BEEF-vdW run on Sc2HfN2 (#166) finished: cell volume per atom = 14 A^3/atom
PET-OMAD-S+D3(BJ) (machine-learned potential) run on pyrochlore Sc2Si2O7 (#227) finished: cell volume per atom = 9 A^3/atom; vs observed: Sc2Si2O7 (C2/m): volume = 11.47 Å³/atom (diffraction)
PET-OMAD-S (machine-learned potential) run on MgSe2 (#58) finished: cell volume per atom = 23 A^3/atom
PBEsol run on CsAgPtF6 (#149) finished: cell volume per atom = 21 A^3/atom
PBEsol run on Sr2Pt3Sn (#166) finished: cell volume per atom = 21 A^3/atom
r2SCAN run on SrNbNO2 (P4mm) finished: cell volume per atom = 14 A^3/atom
SG4 run on In4NAs3 (#156) finished: cell volume per atom = 25 A^3/atom
N12 run on Cd4Zn2Se5Te (#156), at 1.5 GPa finished: cell volume per atom = 27 A^3/atom
r2SCAN run on BaAgZn2Ga (#44) finished: cell volume per atom = 23 A^3/atom
MACE-MPA-0 (machine-learned potential) run on Sr2Ag2Al (Immm) finished: cell volume per atom = 28 A^3/atom
HSE06 run on Co4ZrTaSi4 (Cmmm) finished: cell volume per atom = 13 A^3/atom
PBEsol run on WNi4 (#87) finished: cell volume per atom = 11 A^3/atom; vs observed: volume = 11.67 Å³/atom (diffraction)
PET-OMat-S (machine-learned potential) run on Mg3N2 (#167), at 16 GPa finished: cell volume per atom = 11 A^3/atom
PET-OMat-S (machine-learned potential) run on Pt3Au6ZnHg2 (Cmm2), -1% biaxial strain in the (100) plane finished: cell volume per atom = 18 A^3/atom
r2SCAN run on MgCuInTe3 (#8) finished: cell volume per atom = 32 A^3/atom
SevenNet-0 (machine-learned potential) run on InGa2AlSb4 (#160) finished: cell volume per atom = 32 A^3/atom
r²SCAN0 run on Mg2Zn2S3Te (#156), at 6 GPa finished: cell volume per atom = 21 A^3/atom
GAM run on NaScH4 (Cmcm) finished: cell volume per atom = 13 A^3/atom
r2SCAN run on PbZn3S4 (#215) finished: cell volume per atom = 23 A^3/atom
r2SCAN run on MgIn2Te4 (#111) finished: cell volume per atom = 36 A^3/atom
PBEsol run on LaRhNiGa2 (#119) finished: cell volume per atom = 18 A^3/atom
PET-MAD-S 1.6 (machine-learned potential) run on B3N2P (#119), +0.75% biaxial strain parallel to (110) finished: cell volume per atom = 8 A^3/atom
rVV10 run on LiO8 (#12) finished: cell volume per atom = 10 A^3/atom
PET-MAD-S 1.6 (machine-learned potential) run on CaMgZnAl (#216), at 3 GPa finished: cell volume per atom = 20 A^3/atom